{"compound": "rhombohedral Pb4SnSe5 (lead tin selenide)", "space_group": "R-3m, No. 166", "system": "at 4.5 GPa", "method": "r²SCAN+rVV10", "remark": "doubtful: the gap is so narrow that the bands may be crossed or inverted", "computed band gap [eV]": 0.1}
{"compound": "Na5AgAs2S8", "space_group": "Pm", "system": "+0.75% uniaxial strain along [010]", "method": "DFT-r2SCAN", "longest distance from Na to its first shell of neighbours [Å]": 2.805}
{"compound": "monoclinic NaCrHfTe4 (sodium chromium hafnium telluride)", "space_group": "Cm, No. 8", "method": "LAK", "computed band gap [eV]": 0.3}
{"compound": "cubic C6N4", "space_group": "Pm-3m, No. 221", "method": "HSE06+D3(BJ)", "bulk modulus [GPa]": 416}
{"compound": "Mg4As2N", "space_group": "I4/mmm", "method": "DFT-PBEsol", "elastic constant C33 [GPa]": 145.2, "elastic constant C44 [GPa]": 16.32, "Poisson's ratio (Hill average)": 0.331, "longitudinal speed of sound in a polycrystal [km/s]": 5.635, "transverse speed of sound in a polycrystal [km/s]": 2.833, "elastic Debye temperature [K]": 369.5}
{"compound": "Ce2Ru2Al2C", "space_group": "C2/m", "system": "-1.5% uniaxial strain along [100]", "method": "DFT-r2SCAN", "computed band gap [eV]": 0.0}
{"compound": "orthorhombic Ba3WN3 (barium tungsten nitride)", "space_group": "Cmcm, No. 63", "method": "MACE-MPA-0 (machine-learned potential)", "lowest optical phonon at the zone centre (negative if imaginary) [cm⁻¹]": 32.07}
{"compound": "TiZr2S5Se", "space_group": "Cm", "system": "-2.25% biaxial strain in the (001) plane", "method": "r²SCAN+rVV10", "volume [Å³ per atom]": 22}
{"compound": "tetragonal Nb-Au compound NbAu4", "space_group": "I4/m, No. 87", "method": "r²SCAN-L", "density of states within about 0.2 eV of the Fermi level [states/eV per atom]": 0.964}
{"compound": "rhombohedral Fe3CoSi4 (iron cobalt silicide)", "space_group": "R3, No. 146", "method": "HSE12s", "remark": "doubtful", "volume [Å³ per atom]": 12}
{"compound": "tetragonal Bi2CuNaO2Se2", "space_group": "P-4m2, No. 115", "method": "DFT-HSE06", "computed smallest direct gap [eV]": 1.560}
{"compound": "Sc3FeSe6", "space_group": "R-3", "method": "DFT-r2SCAN", "formation energy [eV per atom]": -1.5}
{"compound": "tetragonal V-Ru compound V5Ru3", "space_group": "P4/mmm, No. 123", "method": "DFT-PBEsol", "density of states within about 0.2 eV of the Fermi level [states/eV per atom]": 1.070, "shear modulus (Hill average) [GPa]": 105.8, "Young's modulus (Hill average) [GPa]": 279.5, "elastic constant C11 [GPa]": 407.3, "elastic constant C12 [GPa]": 206.1, "elastic constant C13 [GPa]": 175.8}
{"compound": "triclinic TeSe", "space_group": "P1, No. 1", "system": "+1% uniaxial strain along [100], other dimensions held", "method": "revPBE0", "remark": "doubtful: the step to a band edge, which was taken from another method's bands, may not hold here", "computed band gap [eV]": 1.8, "observed": "unstrained Se0.5Te0.5 (alloy, P3121): optical gap 0.75 eV (approximate, nominal composition, optical absorption)"}
{"compound": "tetragonal YIn2AlAs4 (yttrium indium aluminum arsenide)", "space_group": "I4/mmm, No. 139", "method": "PET-MAD-S 1.6 (machine-learned potential)", "lowest optical phonon at the zone centre (negative if imaginary) [cm⁻¹]": -149.7}
{"compound": "trigonal ordered In2Se0.5S0.5", "space_group": "P-3m1, No. 164", "method": "r²SCAN+rVV10", "density of states within about 0.4 eV of the Fermi level [states/eV per atom]": 0.258}
{"compound": "hexagonal InAl11O17 (indium aluminum oxide)", "space_group": "P6_3/mmc, No. 194", "method": "r²SCAN+rVV10", "volume [Å³ per atom]": 11}
{"compound": "monoclinic SbCl5", "space_group": "P2_1/c, No. 14", "system": "at 1 GPa", "method": "HISS", "computed band gap [eV]": 3.6}
{"compound": "cubic Co", "space_group": "Pm-3n, No. 223", "method": "SevenNet-l3i5 (machine-learned potential)", "volume [Å³ per atom]": 11, "observed": "Co (Fm-3m): volume 11.13 Å³/atom (291 K, diffraction)"}
{"compound": "ZnIr2Ge", "space_group": "Fm-3m", "method": "PET-OMat-S (machine-learned potential)", "bulk modulus [GPa]": 209}
{"compound": "rhombohedral In7PBi4Sb2", "space_group": "R3m, No. 160", "method": "DFT-PBEsol", "density [g/cm³]": 6.474, "mean distance to the nearest neighbour [Å]": 2.800, "lattice constant a [Å]": 4.625, "lattice constant c [Å]": 79.52, "mean distance from the Bi site to its 4 nearest neighbours [Å]": 2.878}
{"compound": "Mg2RuH6", "space_group": "Fm-3m", "system": "-1% uniaxial strain along [111]", "method": "DFT-r2SCAN", "remark": "doubtful: two programs disagree under PBEsol", "hole mass (harmonic mean over directions) [m_e]": 7.049}
{"compound": "PtMn", "space_group": "P4/mmm", "method": "SCAN", "remark": "doubtful: the run may have ended in a false, metastable or unconverged electronic or spin state", "volume [Å³ per atom]": 14, "observed": "volume 14.66 Å³/atom (diffraction)"}
{"compound": "CaPdP", "space_group": "P63/mmc", "method": "WC", "computed band gap [eV]": 0.0}